PBEsol run on orthorhombic palladium monosilicide, uniaxial [001] strain of -3.6%, laterally clamped finished: DOS near EF (about ±0.2 eV) = 0.266 states/eV per atom, elastic strain energy = 16.11 meV/atom, uniaxial tensile stress (negative in compression) = -10.19 GPa
PBEsol run on Hg2Cd2S3Se (P3m1) finished: lowest q = 0 optical phonon frequency ν_opt (minus sign if imaginary) = 22.47 cm-1, lattice thermal conductivity (κxx + κyy + κzz)/3 at 300 K = 2.105 W/mK, lattice contribution to the thermal conductivity normal to the c axis at 300 K = 2.287 W/mK, c-axis lattice thermal conductivity at 300 K = 1.741 W/mK, average lattice thermal conductivity of the isotopically pure crystal at 300 K = 2.127 W/mK
PBEsol run on HfTaCu (P4/nmm) finished: average volume per atom = 16.8 Å^3/atom
r2SCAN run on HfZrMoAu (F-43m) finished: average volume per atom = 18.8 Å^3/atom
r2SCAN run on Ga2O3 (Pbcn), +2% biaxial strain in the (100) plane, other dimensions held finished: ε(0) = 17.7 [lab value: unstrained Ga2O3 (C2/m): static permittivity = 10.2]
SevenNet-l3i5 (machine-learned potential) run on Cs2POF5 (I4mm) finished: lowest q = 0 optical phonon frequency ν_opt (minus sign if imaginary) = 52.78 cm-1
PBEsol run on fluorite-type SiO2 (Fm-3m) finished: average volume per atom = 7.8 Å^3/atom [lab value: SiO2 (P3121): volume = 12.56 Å³/atom (diffraction)]
OFR2 run on LaYRhPd (Amm2) finished: DOS near EF (about ±0.2 eV) = 0.617 states/eV per atom, average Fermi velocity = 4.248 10⁵ m/s
AM05+SOC run on SrMgZn3 (I-4m2) (remark: doubtful: it includes the strain energy of another functional's geometry) finished: formation energy = -0.14 eV atom⁻¹
r2SCAN run on Zr2CrFe3 (R-3m) (remark: not the ground state; doubtful) finished: ρ = 7.319 g cm⁻³, average distance from each atom to its closest neighbor = 2.668 Å, a-axis lattice constant = 5.043 Å, c lattice constant = 12.42 Å, mean nearest-neighbour (NN) distance of iron for a coordination number of 12 = 2.744 Å
PBEsol run on AuGeAs2 (C2/m), -0.75% biaxial strain in the (010) plane finished: a-axis lattice constant = 11.13 Å, cell parameter along the b axis = 3.720 Å, c lattice constant = 3.970 Å, ρ = 8.981 g cm⁻³, average distance from each atom to its closest neighbor = 2.554 Å, minimum first-shell coordination distance d_min of Ge = 2.720 Å
Tersoff (force field) run on GeSi3 (I-42d), -1.5% uniaxial strain along [100] finished: lowest q = 0 optical phonon frequency ν_opt (minus sign if imaginary) = 187.3 cm-1
rMS-RPBEl run on Ni5ZnAl2 (Cmmm) (remark: doubtful: it includes the strain energy of another functional's geometry) finished: formation energy = -0.48 eV atom⁻¹
PBEsol run on BeZnCd4Te6 (Cm) (remark: without LO-TO splitting) finished: maximum zone-center phonon frequency (no LO-TO splitting) = 423 cm-1
TASK run on BaAg2SiSe4 (I-42m) finished: computed bandgap energy = 1.45 eV [lab value: band gap = 1.83 eV (tetragonal)]
PBEsol+DMFT run on V2CP MAX phase finished: largest persistent d-electron local moment in the paramagnet = 0.104 μB, largest instantaneous d-shell moment m_inst = 1.762 μB, ratio of the quasiparticle effective mass to the band mass = 1.185